Task: estimate the DFT (PBEsol) result for AlGaIn2Se4 (space group Pm) (remark: doubtful).
Answer: effective mass of electrons 0.24 m₀

Task: estimate the rev-vdW-DF2 result for ordered WS0.75Te1.25 (space group Cm).
Answer: effective mass of electrons 0.47 m₀

Task: estimate the DFT (r2SCAN) result for Cd5HgS3Te2Se (space group Cm).
Answer: effective mass of electrons 0.10 m₀

Q: What does r²SCAN+D3(BJ) give for an isolated sheet of I2PdSe6 (space group P-1) (N = 3 layers)?
A: The effective mass of electrons is 2.39 m₀.

Task: estimate the DFT (PBEsol) result for Fe5RuSi3Ti3 (space group Imm2) (remark: doubtful: the gap is so narrow that the bands may be inverted).
Answer: effective mass of electrons 1.56 m₀

Task: estimate the LAK result for BrSbTe (space group P3m1).
Answer: effective mass of electrons 0.20 m₀

Q: What does r²SCAN+D3(BJ) give for MoS3TeW (space group Cm)?
A: The effective mass of electrons is 0.55 m₀.

Q: What does DFT (PBEsol) give for AlO8ScTa2 (space group Cmmm) (remark: doubtful)?
A: The effective mass of electrons is 1.00 m₀.

Task: estimate the r²SCAN-L result for an isolated sheet of HITeZr (space group R3m) (1 ML).
Answer: effective mass of electrons 1.38 m₀

Task: estimate the r²SCAN+D3(BJ)-ATM result for a sheet of ZrSn4S10 (space group C2/m) (1 layer).
Answer: effective mass of electrons 0.89 m₀

Q: What does rVV10 give for ThOHCl (space group R-3m) (remark: doubtful)?
A: The effective mass of electrons is 3.69 m₀.

Q: What does vdW-DF-cx give for I2RbTl (space group R3m)?
A: The effective mass of electrons is 0.39 m₀.

Q: What does DFT (r2SCAN) give for AgNCS (space group P21/m)?
A: The effective mass of electrons is 0.60 m₀.

Task: estimate the DFT (r2SCAN) result for cadmium metaniobate (CdNb2O6) (space group Amm2).
Answer: effective mass of electrons 1.30 m₀

Q: What does r²SCAN+D3(BJ)+SOC give for an isolated sheet of Ga4In2SeTe5 (space group Cm) (1 ML)?
A: The effective mass of electrons is 0.27 m₀.

Task: estimate the DFT (r2SCAN) result for Cd3PbSe2Te2 (space group Pmm2).
Answer: effective mass of electrons 0.25 m₀

Task: estimate the DFT (LDA) result for AsRh4Sb3Zr4 (space group P-43m).
Answer: effective mass of electrons 0.85 m₀

Task: estimate the EV93 result for HfS4Se2TiZr (space group Cm) (remark: doubtful).
Answer: effective mass of electrons 0.79 m₀

Q: What does DFT (LDA) give for fergusonite gadolinium niobate?
A: The effective mass of electrons is 3.55 m₀.

Q: What does LDA+U give for an isolated sheet of AsCuO2 (space group P-1) (1 ML)?
A: The effective mass of electrons is 1.00 m₀.

Q: What does DFT (PBEsol) give for Sc3AuO6 (space group P-1)?
A: The effective mass of electrons is 1.71 m₀.

Q: What does DFT (PBEsol) give for IrLi4O4 (space group I4/m) (remark: not the ground state; doubtful)?
A: The effective mass of electrons is 3.54 m₀.

Task: estimate the DFT (r2SCAN) result for Ba2Bi3LiO12Sr2 (space group Fmmm).
Answer: effective mass of electrons 0.32 m₀

Task: estimate the DFT (PBEsol) result for KNaO4PTl (space group I-4).
Answer: effective mass of electrons 0.78 m₀

Q: What does DFT (r2SCAN) give for Cd2Hg4S5Te (space group P3) (remark: doubtful: the gap is so narrow that the bands may be inverted)?
A: The effective mass of electrons is 0.04 m₀.

Q: What does BLYP give for AgAuCs2P2Rb2 (space group C2)?
A: The effective mass of electrons is 0.31 m₀.

Task: estimate the LAK result for S3SeTe2Y4 (space group C2).
Answer: effective mass of electrons 0.43 m₀

Q: What does DFT (r2SCAN) give for HgMg2CdTe4 (space group Cm)?
A: The effective mass of electrons is 0.10 m₀.

Q: What does DFT (r2SCAN) give for copper indium diselenide (CuInSe2) (space group I-42m)?
A: The effective mass of electrons is 0.26 m₀.
Experimentally, CuInSe2 (I-42d) has an electron mass of 0.077 m_e (Shubnikov-de Haas oscillations).

Q: What does DFT (LDA) give for Cd2SnSiP4 (space group I-4)?
A: The effective mass of electrons is 0.09 m₀.

Q: What does DFT (r2SCAN) give for BeGe2MgP3Sb (space group P1)?
A: The effective mass of electrons is 0.24 m₀.

Task: estimate the rev-vdW-DF2 result for Al4Ga4S4SeTe3 (space group P3m1) (remark: doubtful).
Answer: effective mass of electrons 0.19 m₀